Compound  Symmetry  Theory  Volume per atom [Å3/atom]  lab value
zinc blende Si<sub>0.5</sub>Ge<sub>0.5</sub>  No. 216  GFN1-xTB (tight binding)  23.1  -
LaCuOS  P4/nmm  SevenNet-l3i5 (machine-learned potential)  17.0  volume 17.00 Å³/atom (diffraction)
CsCl-type FeAl  -  CHGNet 0.3.0 (machine-learned potential)  11.8  volume 12.32 Å³/atom (diffraction)
trigonal NiCuIn  No. 156  MACE-MPA-0 (machine-learned potential)  14.6  -
tetragonal ordered CdSe<sub>0.5</sub>S<sub>0.5</sub>  No. 115  DFT (PBEsol)  26.5  -
hexagonal Ni<sub>2</sub>AsBi  No. 187  PET-OMat-S (machine-learned potential)  17.1  -
monoclinic YNbO<sub>4</sub>  No. 13  r2SCAN meta-GGA  12.2  YNbO4 (C2/c): volume 12.36 Å³/atom (diffraction)
rhombohedral ordered MgTe<sub>0.5</sub>Se<sub>0.5</sub>  No. 166  PET-OMAD-S (machine-learned potential)  22.9  -